Simulation summary

NaNiSi3O8 (P-1) was studied in PBE+U, where its enthalpy of formation equals -2.67 eV per atom.
Within GGA-PBEsol, Sr2SnTiO6 (P4/mmm) (started as P4mm) is found to have an enthalpy of formation of -2.79 eV per atom.
Within LDA, LiCaTl2 (F-43m) (remark: doubtful: it includes the strain energy of another functional's geometry) is found to have an enthalpy of formation of -0.30 eV per atom.
ordered Hf0.25Zr0.25Ti0.5S2 (P2/m) was studied in PBE+D3(BJ), where its enthalpy of formation equals -1.52 eV per atom.
As measured, HfC (B1, Fm-3m) has a formation enthalpy of -230.3 kJ/mol (298 K). hafnium carbide (HfC) (P6_3mc) (started as P63mc (form 1)) was studied in GGA-PBE, where its enthalpy of formation equals -0.46 eV per atom.
Within rev-vdW-DF2, Ge2SbGaTe5 (P3m1) is found to have an enthalpy of formation of -0.12 eV per atom.
BaNi4Sb6 (C2/c) was studied in GGA-PBE, where its enthalpy of formation equals -0.29 eV per atom.
Within PET-OMat-S+D3(BJ) (machine-learned potential), Bi3SbSeTe5 (Cm) is found to have an enthalpy of formation of -0.22 eV per atom.
Within GGA-PBEsol, GeSnSbCl (Amm2) is found to have an enthalpy of formation of -0.16 eV per atom.
InNO3 (R3m) was studied in GGA-PBE, where its enthalpy of formation equals -0.56 eV per atom.
Within r2SCAN+rVV10, ordered InAs0.625Sb0.375 (Pm) (remark: doubtful: it includes the strain energy of another functional's geometry) is found to have an enthalpy of formation of -0.26 eV per atom.
Within GGA-PBEsol, TaNbCN (R3m) is found to have an enthalpy of formation of -0.95 eV per atom.
Within rev-vdW-DF2, PtMnSTe (R3m) is found to have an enthalpy of formation of -0.17 eV per atom.
As measured, LaZn5 (P6/mmm) has a formation enthalpy of -188 kJ/mol (give or take 0.039, at 298 K, by solution calorimetry in tin). Within LDA, LaZn5 (P6/mmm) (remark: doubtful: it includes the strain energy of another functional's geometry) is found to have an enthalpy of formation of -0.31 eV per atom.
Within vdW-DF2, ordered Si0.75Ge0.25O2 (C2/m) is found to have an enthalpy of formation of -2.28 eV per atom.
ErVC2 (R-3m) was studied in SevenNet-0 (machine-learned potential), where its enthalpy of formation equals -0.40 eV per atom.
Pb2CGe (R3m) was studied in revPBE, where its enthalpy of formation equals 0.94 eV per atom.
Re2MoO9 (Cmmm) was studied in revTPSS (remark: doubtful: it includes the strain energy of another functional's geometry), where its enthalpy of formation equals -1.51 eV per atom.
Within PET-OMAD-S (machine-learned potential), Na2Mg3Te4 (P-43m) is found to have an enthalpy of formation of -0.78 eV per atom.
Pt2Bi (P4/nmm) was studied in SevenNet-l3i5 (machine-learned potential) (remark: doubtful: it relaxed to a cell whose proportions differ from the given one's by over 8%), where its enthalpy of formation equals -0.14 eV per atom.
RuNi2AgAl4 (R-3m) was studied in PET-OMat-S (machine-learned potential), where its enthalpy of formation equals -0.48 eV per atom.
Au4GeSiSb4 (Amm2) was studied in GGA-PBEsol, where its enthalpy of formation equals 0.14 eV per atom.
CaGaSnH (P3m1) was studied in MACE-MPA-0 (machine-learned potential), where its enthalpy of formation equals -0.41 eV per atom.
CaZrPd4Bi2 (R-3m) was studied in LDA (remark: doubtful: it includes the strain energy of another functional's geometry), where its enthalpy of formation equals -0.62 eV per atom.
Measurements on TiNi3 (D024, P63/mmc) find a formation enthalpy of -140 kJ/mol. L12 TiNi3 (Pm-3m) was studied in revPBE, where its enthalpy of formation equals -0.46 eV per atom.
SbVBr8 (P2) was studied in LDA (remark: doubtful: it includes the strain energy of another functional's geometry), where its enthalpy of formation equals -0.94 eV per atom.
Ga4Al2N3As3 (P3m1) was studied in LDA, where its enthalpy of formation equals -0.43 eV per atom.
Ti4S5Se3 (P3m1) (P3m1 order with 30% unlike pairs) was studied in PET-MAD-S 1.6 (machine-learned potential) (remark: doubtful: it includes the strain energy of another functional's geometry), where its enthalpy of formation equals -1.27 eV per atom.
ZrSeTe (P-6m2) was studied in PBE+D3(BJ), where its enthalpy of formation equals -0.97 eV per atom.
Within r²SCAN, ordered InGa0.5Al0.5O3 (R3) is found to have an enthalpy of formation of -2.19 eV per atom.
Sr2HfSnO6 (P4/mmm) was studied in GGA-PBEsol, where its enthalpy of formation equals -2.85 eV per atom.
HfGeO4 (I41/a) was studied in RPBE (remark: doubtful: it includes the strain energy of another functional's geometry), where its enthalpy of formation equals -2.35 eV per atom.